Calculated properties

[PBEsol0] Zn3V2O8 (Cmce), Nb substituting for Zn (site 2 of 2), 1 in 6: theoretical widest gap near the Fermi level = 1.670 eV, theoretical gap between filled and empty levels = 1.424 eV, net spin moment of the cell = 3 μB, largest spin moment on one atom = 0.894 μB [experiment: undoped Zn3V2O8 (Cmce): band gap 2.96 eV (powder, UV-vis absorption edge with integrating sphere)]
[DFT-r2SCAN] Mg₂AgGeTe₄ (I-42m, No. 121), substitutional Sb on the Ge site, substituted fraction x = 1/5: substitution energy = 0.1 eV
[DFT-PBEsol] Ta₂RuPt (I4/mmm, No. 139), substitutional Mo on the Ru site, substituted fraction x = 1/8: density of states within about 0.4 eV of the Fermi level = 0.763 states/eV per atom
[DFT-PBEsol] VMoAs₄ (Cm, No. 8), substitutional Sn on the As site (next to 3 As, 2 Mo and 1 V), substituted fraction x = 1/24: density of states within about 0.4 eV of the Fermi level = 0.446 states/eV per atom
[DFT-r2SCAN] stannite Cu₂CdSnSe₄, substitutional Pd on the Cu site, Pd doping level: 10%: lattice constant a = 5.858 Å, lattice constant c = 11.52 Å, mean distance from the doped site to its 4 nearest neighbours = 2.503 Å, change in volume per atom = 0.606 %
[DFT-PBEsol] (101) Sr₅O₄ surface (I4/m, No. 87), 8.8 Å slab: work function = 2.7 eV
[DFT (LDA)] KBS₂ (R-3c, No. 167), substitutional Cs on the K site, substituted fraction x = 1/6 (remark: doubtful: it includes the strain energy of another functional's geometry): substitution energy = 0.0 eV
[MS-PBEl] (001) Ti₃Cr₂N₅ surface (Immm, No. 71), 21.9 Å slab: magnetic moment = 0.4 μB/atom
[DFT-HSE06] La₂BiSn₃O₆Br₃ (Cm, No. 8): volume = 20 Å³/atom
[DFT-HSE06] GaAl3As2Sb2 (P3m1), (11-20) surface, 8.3 Å film: mean distance to the nearest neighbour = 2.488 Å, distance between the film's outermost nuclei = 7.174 Å, shortest distance between two atoms = 2.408 Å
[DFT-PBEsol] CoMg₄ (Pm-3m, No. 221): highest zone-centre vibration of the computed cell = 394.9 cm⁻¹, Poisson's ratio (Hill average) = 0.356
[DFT-PBEsol] TiNiZnIn (F-43m, No. 216): density of states within about 0.4 eV of the Fermi level = 0.555 states/eV per atom
[MS-B86bl] MgIrZn (I4mm, No. 107) (remark: doubtful: it includes the strain energy of another functional's geometry): formation energy = -0.2 eV/atom
[DFT-PBEsol] MgCd2S2Se (Imm2), Sb substituting for Se, 1 in 5: net spin moment of the cell = 1 μB, largest spin moment on one atom = 0.272 μB
[DFT-r2SCAN] powellite (CaMoO₄), substitutional Cr on the Ca site, substituted fraction x = 1/4: substitution energy = 4.9 eV
[r2SCAN+SOC] HfPd₁₂In₃ (P4/mmm, No. 123), substitutional Pt on the Pd site (site 2 of 5), substituted fraction x = 1/24: density of states within about 0.4 eV of the Fermi level = 0.587 states/eV per atom